Computed values

trigonal Ge3Ga3Sb3SeS2 (No. 157) was studied in r²SCAN+D3(BJ), where its highest Γ-point phonon frequency of the simulation cell equals 301.8 cm^-1 and its mixing energy relative to GeGaSbSe and GeGaSbS in the P3m1 structure equals -1.438 meV atom⁻¹. monoclinic SbS2 (No. 12) was studied in rVV10, where its highest Γ-point phonon frequency of the simulation cell equals 438.1 cm^-1. zinc-blende ZnSe (F-43m) was studied in PBEsol, where its highest Γ-point phonon frequency of the simulation cell equals 215.3 cm^-1. Within PET-OMat-S (machine-learned potential), orthorhombic Ru2LaP2 (No. 69) is found to have a highest Γ-point phonon frequency of the simulation cell of 381.3 cm^-1. tetragonal ordered In0.625Ga0.375Sb (No. 119) was studied in r²SCAN, where its highest Γ-point phonon frequency of the simulation cell equals 199.0 cm^-1 and its mixing energy relative to InSb and GaSb in the F-43m structure equals 18.28 meV atom⁻¹. Within rVV10, monoclinic SiSeS (No. 10) is found to have a highest Γ-point phonon frequency of the simulation cell of 489.3 cm^-1 and a mixing energy relative to SiS2 and SiSe2 in the P-3m1 structure of 16.77 meV atom⁻¹. Zn3HgS3Se (Pm) was studied in HSE06, where its highest Γ-point phonon frequency of the simulation cell equals 309.6 cm^-1. Measurements on unstrained NiO (R-3m) find an ordered moment of 1.94 μB (for Ni, 2 K, neutron powder diffraction). NiO (R-3m) (-1.5% uniaxial strain along [11-20]) was studied in PBEsol, where its highest Γ-point phonon frequency of the simulation cell equals 431.2 cm^-1, its largest atomic spin magnetic moment equals 1.302 μB, its energy difference ΔE with respect to the unstrained lattice equals 1.082 meV atom⁻¹ and its longitudinal stress in uniaxial tension (+) or compression (−) equals -2.642 GPa. Within r²SCAN, tetragonal ZnCaCl4 (No. 88) is found to have a highest Γ-point phonon frequency of the simulation cell of 296.0 cm^-1. Within r²SCAN, ZrMnCoSi (F-43m) is found to have a highest Γ-point phonon frequency of the simulation cell of 346.6 cm^-1. Ca3GeO (Imma) was studied in PET-MAD-S 1.6 (machine-learned potential), where its highest Γ-point phonon frequency of the simulation cell equals 390.2 cm^-1. Within LDA, cubic PdZrSr2O6 (No. 225) is found to have a highest Γ-point phonon frequency of the simulation cell of 849.6 cm^-1.